DFT results

According to r2SCAN+U, Ba2Co(BO3)2 (C2/m) has a dE_g/dP of 16.7 meV/GPa, a calculated ∂E$_g$/∂(ln V) of -1.29 eV, a calculated rate of change of the minimum vertical gap with the natural logarithm of volume of -1.33 eV, a volume dependence of the magnetic moment, ∂ln m/∂ln V of -0.03 and a K of 77.0 GPa.

At the r2SCAN+U level, CuNiAlF6 (P-31c) shows a dE_g/dP of -43.9 meV/GPa, a calculated ∂E$_g$/∂(ln V) of 2.77 eV, a calculated rate of change of the minimum vertical gap with the natural logarithm of volume of 2.55 eV, a volume dependence of the magnetic moment, ∂ln m/∂ln V of 0.07 and a K of 63.1 GPa.

According to r2SCAN, LiMgIrO4 (Imma) has a dE_g/dP of -6.9 meV/GPa, a calculated ∂E$_g$/∂(ln V) of 0.70 eV, a volume dependence of the magnetic moment, ∂ln m/∂ln V of 0.11 and a K of 102 GPa.

At the r2SCAN+rVV10 level, MnC6H2O4N2·2H2O (P-1) shows a dE_g/dP of -101 meV/GPa, a calculated ∂E$_g$/∂(ln V) of 1.87 eV, a calculated rate of change of the minimum vertical gap with the natural logarithm of volume of 1.72 eV, a volume dependence of the magnetic moment, ∂ln m/∂ln V of 0.01 and a K of 18.6 GPa.

At the r2SCAN level, MgTaF6 (C2/m) shows a dE_g/dP of 45.3 meV/GPa, a calculated ∂E$_g$/∂(ln V) of -0.83 eV, a calculated rate of change of the minimum vertical gap with the natural logarithm of volume of -0.32 eV, a volume dependence of the magnetic moment, ∂ln m/∂ln V of 0.02 and a K of 18.3 GPa.

According to r2SCAN+U, SrCaVF$_6$ (P-31c) has a dE_g/dP of 12.7 meV/GPa, a calculated ∂E$_g$/∂(ln V) of -0.77 eV, a calculated rate of change of the minimum vertical gap with the natural logarithm of volume of -0.82 eV, a volume dependence of the magnetic moment, ∂ln m/∂ln V of 0.01 and a K of 60.7 GPa.

At the r2SCAN level, RuSbTe (P2$_1$) shows a dE_g/dP of 11.9 meV/GPa, a calculated ∂E$_g$/∂(ln V) of -1.38 eV, a calculated rate of change of the minimum vertical gap with the natural logarithm of volume of -0.84 eV and a K of 116 GPa.

According to r2SCAN, AgBi$_2$O$_4$ (P4/ncc) has a dE_g/dP of -11.0 meV/GPa, a calculated ∂E$_g$/∂(ln V) of 0.47 eV, a calculated rate of change of the minimum vertical gap with the natural logarithm of volume of 0.33 eV, a volume dependence of the magnetic moment, ∂ln m/∂ln V of -0.05 and a K of 42.9 GPa.

According to r2SCAN+rVV10, C$_{14}$H$_{14}$OSe (P-1) has a dE_g/dP of -107 meV/GPa, a calculated ∂E$_g$/∂(ln V) of 1.23 eV, a calculated rate of change of the minimum vertical gap with the natural logarithm of volume of 1.03 eV and a K of 11.6 GPa.

According to r2SCAN+U, BiCuCr$_2$O$_8$ (I-4m2) has a dE_g/dP of -5.3 meV/GPa, a calculated ∂E$_g$/∂(ln V) of 0.50 eV, a calculated rate of change of the minimum vertical gap with the natural logarithm of volume of 0.33 eV and a K of 94.6 GPa.

At the r2SCAN+rVV10 level, BaBiSe$_3$ (C2/m) shows a dE_g/dP of -81.5 meV/GPa, a calculated ∂E$_g$/∂(ln V) of 2.18 eV, a calculated rate of change of the minimum vertical gap with the natural logarithm of volume of 2.00 eV and a K of 26.8 GPa.

According to r2SCAN, Ti(CO$_3$)$_2$ (P2$_1$/c) has a dE_g/dP of 52.5 meV/GPa, a calculated ∂E$_g$/∂(ln V) of -1.10 eV, a calculated rate of change of the minimum vertical gap with the natural logarithm of volume of -2.13 eV and a K of 20.9 GPa.

At the r2SCAN level, LaMoO$_4$F (C2/m) shows a dE_g/dP of -3.3 meV/GPa, a calculated ∂E$_g$/∂(ln V) of 0.21 eV and a K of 61.8 GPa.

According to r2SCAN+U, MoF$_3$ (Pm-3m) has a dE_g/dP of 22.0 meV/GPa, a calculated ∂E$_g$/∂(ln V) of -2.24 eV, a calculated rate of change of the minimum vertical gap with the natural logarithm of volume of -2.30 eV, a volume dependence of the magnetic moment, ∂ln m/∂ln V of 0.18 and a K of 102 GPa.

Experiment gives ErVO4 (I41/amd) a bulk modulus of 134 GPa (single crystal, single-crystal XRD in helium). At the r2SCAN level, zircon-type ErVO$_4$ (remark: 4f levels left out) shows a dE_g/dP of 7.2 meV/GPa, a calculated ∂E$_g$/∂(ln V) of -1.07 eV, a calculated rate of change of the minimum vertical gap with the natural logarithm of volume of -1.07 eV and a K of 149 GPa.

At the r2SCAN+rVV10 level, ordered Mg$_{0.5}$Hg$_{0.5}$Se (P3m1) shows a dE_g/dP of 44.2 meV/GPa, a calculated ∂E$_g$/∂(ln V) of -2.27 eV, a calculated rate of change of the minimum vertical gap with the natural logarithm of volume of -2.27 eV and a K of 51.4 GPa.

At the r2SCAN+rVV10 level, C$_{10}$H$_{10}$N$_4$OS (P-1) shows a dE_g/dP of -126 meV/GPa, a calculated ∂E$_g$/∂(ln V) of 1.63 eV, a calculated rate of change of the minimum vertical gap with the natural logarithm of volume of 1.30 eV and a K of 12.9 GPa.

According to r2SCAN+rVV10, C$_{18}$H$_{22}$N$_4$O$_8$ (P-1) has a dE_g/dP of -45.3 meV/GPa, a calculated ∂E$_g$/∂(ln V) of 0.63 eV, a calculated rate of change of the minimum vertical gap with the natural logarithm of volume of 0.59 eV and a K of 14.0 GPa.

In experiments on LaCoO3 (R-3c), the bulk modulus is 134 GPa (powder, 120 K, neutron diffraction to 6 GPa). According to r2SCAN+U, LaCoO3 (R-3c) has a dE_g/dP of -12.8 meV/GPa, a calculated ∂E$_g$/∂(ln V) of 2.40 eV and a K of 187 GPa.

At the r2SCAN+rVV10 level, C$_{12}$H$_8$N$_4$Nd$_2$O$_{14}$ (C2/c) (remark: 4f levels left out) shows a dE_g/dP of -138 meV/GPa, a calculated ∂E$_g$/∂(ln V) of 3.36 eV, a calculated rate of change of the minimum vertical gap with the natural logarithm of volume of 3.36 eV and a K of 24.3 GPa.

According to r2SCAN, CuZn$_2$F$_6$ (P2$_1$/c) has a dE_g/dP of -50.9 meV/GPa, a calculated ∂E$_g$/∂(ln V) of 2.90 eV, a calculated rate of change of the minimum vertical gap with the natural logarithm of volume of 2.77 eV, a volume dependence of the magnetic moment, ∂ln m/∂ln V of 0.13 and a K of 57.1 GPa.

According to r2SCAN+rVV10, YAlSe$_3$ (Pm) has a dE_g/dP of -74.3 meV/GPa, a calculated ∂E$_g$/∂(ln V) of 1.63 eV, a calculated rate of change of the minimum vertical gap with the natural logarithm of volume of 1.18 eV and a K of 22.0 GPa.

At the r2SCAN+rVV10 level, Ba(SCN)Cl·H$_2$O (Pnma) shows a dE_g/dP of -18.9 meV/GPa, a calculated ∂E$_g$/∂(ln V) of 0.53 eV and a K of 28.2 GPa.

According to r2SCAN+rVV10, PbPtCl$_6$ (R-3m) has a dE_g/dP of 29.5 meV/GPa, a calculated ∂E$_g$/∂(ln V) of -0.26 eV, a calculated rate of change of the minimum vertical gap with the natural logarithm of volume of -1.61 eV and a K of 8.9 GPa.

At the r2SCAN level, KLi$_2$BO$_3$ (Pnma) shows a dE_g/dP of 105 meV/GPa, a calculated ∂E$_g$/∂(ln V) of -5.32 eV, a calculated rate of change of the minimum vertical gap with the natural logarithm of volume of -5.31 eV and a K of 50.7 GPa.

According to r2SCAN, BaLa2CuO5 (I4/mcm) has a dE_g/dP of -5.3 meV/GPa, a calculated ∂E$_g$/∂(ln V) of 0.63 eV, a calculated rate of change of the minimum vertical gap with the natural logarithm of volume of 0.51 eV, a volume dependence of the magnetic moment, ∂ln m/∂ln V of 0.13 and a K of 119 GPa.

According to r2SCAN, Er$_3$CuSnS$_7$ (P6$_3$) (remark: 4f levels left out) has a dE_g/dP of 25.4 meV/GPa, a calculated ∂E$_g$/∂(ln V) of -1.70 eV, a calculated rate of change of the minimum vertical gap with the natural logarithm of volume of -1.71 eV and a K of 67.0 GPa.

At the r2SCAN level, TlCrS$_2$ (R3m) shows a dE_g/dP of -27.9 meV/GPa, a calculated ∂E$_g$/∂(ln V) of 1.78 eV, a calculated rate of change of the minimum vertical gap with the natural logarithm of volume of 0.78 eV, a volume dependence of the magnetic moment, ∂ln m/∂ln V of 0.35 and a K of 63.9 GPa.

According to r2SCAN+rVV10, C24H16Cu4N30 (P-1) has a dE_g/dP of 107 meV/GPa, a calculated ∂E$_g$/∂(ln V) of -1.25 eV, a volume dependence of the magnetic moment, ∂ln m/∂ln V of 0.05 and a K of 11.7 GPa.

According to r2SCAN+rVV10, Mn$_2$Zr$_3$Se$_8$ (C2/m) has a dE_g/dP of -98.8 meV/GPa, a calculated ∂E$_g$/∂(ln V) of 4.27 eV, a calculated rate of change of the minimum vertical gap with the natural logarithm of volume of 3.69 eV, a volume dependence of the magnetic moment, ∂ln m/∂ln V of 0.13 and a K of 43.2 GPa.

At the r2SCAN level, NaYbGeO4 (Pnma) shows a dE_g/dP of 8.4 meV/GPa, a calculated ∂E$_g$/∂(ln V) of -0.85 eV, a calculated rate of change of the minimum vertical gap with the natural logarithm of volume of -0.84 eV, a volume dependence of the magnetic moment, ∂ln m/∂ln V of 0.01 and a K of 101 GPa.

According to r2SCAN+rVV10, C$_{20}$H$_{14}$CuN$_{10}$O$_{14}$S$_4$ (P-1) has a dE_g/dP of -73.8 meV/GPa, a calculated ∂E$_g$/∂(ln V) of 1.00 eV, a calculated rate of change of the minimum vertical gap with the natural logarithm of volume of 0.51 eV and a K of 13.5 GPa.